We ran r²SCAN on Au2RuY3 (space group P4/mmm, No. 123) and found that its computed band-gap energy is 0.00 eV.

When Bi3AlIn2 (space group Cm, No. 8) is calculated with HSE12s+SOC, the computed band-gap energy is 0.00 eV.

We ran r²SCAN on ReZrS2Te2 (space group P3m1, No. 156) and found that its computed band-gap energy is 0.00 eV.

When MgZn2Te3 (space group P3m1) (on the lattice of MgCd2Te3) is calculated with M06, the computed band-gap energy is 1.96 eV.

We ran LDA+U on NaAlMo2O8 (space group P-3m1) and found that its computed band-gap energy is 4.26 eV. Experimentally, NaAlMo2O8 (monoclinic, C2/c) has an optical gap of 4.5 eV (ceramic, diffuse reflectance).

We ran HSE06 on SnKO3 (space group P4mm, No. 99) and found that its computed band-gap energy is 0.00 eV.

When InRb2CsBr4 (space group P2/m, No. 10) is calculated with DD-r2SCANH, the computed band-gap energy is 5.43 eV.

When MgPb2Sn3Te6 (space group C2/m) is calculated with HSE06, the computed band-gap energy is 0.90 eV.

When RhCaGeSi2 (space group I4mm, No. 107) (in the SrRhGeSi2 lattice) is calculated with GGA-PBEsol, the computed band-gap energy is 0.00 eV.

We ran HSE06 on ZnPtF4 (space group I-4, No. 82) and found that its computed band-gap energy is 2.27 eV.

When zircon-type LuVO4 (space group I41/amd) is calculated with HSE06, the computed band-gap energy is 4.48 eV. Experimentally, LuVO4 (I41/amd) has a band gap of 3.79 eV (normal-incidence reflectance maximum).

We ran HSE06 on RhRu2LaB2 (space group Cmmm, No. 65) and found that its computed band-gap energy is 0.00 eV.

We ran TM on Al2InN3 (space group P-3m1, No. 164) (under an applied pressure of 3 GPa) and found that its computed band-gap energy is 2.84 eV.

When CsInI2 (space group R-3m) is calculated with M06-SX, the computed band-gap energy is 3.25 eV.

When PtLi2K2O4 (space group C2/m, No. 12) (-0.5% [001] uniaxial strain) is calculated with mBJ, the computed band-gap energy is 2.30 eV.

We ran BEEF-vdW on Mg2ScSn (space group P4/mmm) (at 6 GPa) and found that its computed band-gap energy is 0.00 eV.

We ran HSE06 on Sn3TiTe7S (space group Pm, No. 6) and found that its computed band-gap energy is 0.00 eV.

We ran r2SCAN+rVV10 on HgNiF6 (space group R-3, No. 148) and found that its computed band-gap energy is 1.84 eV.

When Ca2SrTe3 (space group P-3m1, No. 164) is calculated with M11, the computed band-gap energy is 6.65 eV.

We ran HSE06 on fluorite cadmium difluoride and found that its computed band-gap energy is 5.14 eV. Experimentally, CdF2 (Fm-3m) has a band gap of 8.0 eV (approximate value).

When AlTiMg2 (space group P4/mmm, No. 123) is calculated with r²SCAN, the computed band-gap energy is 0.00 eV.

We ran r2SCAN+D3(BJ) on MgLiH3 (space group R3c, No. 161) and found that its computed band-gap energy is 4.74 eV.

When Hg4CdMgTe6 (space group P3m1, No. 156) (ε_biax = +1.5% in the (0001) plane, all other strains zero) is calculated with GGA-PBEsol, the computed band-gap energy is 0.00 eV.

When ScCaSe2 (space group R-3m, No. 166) is calculated with HSE12s+SOC, the computed band-gap energy is 0.00 eV.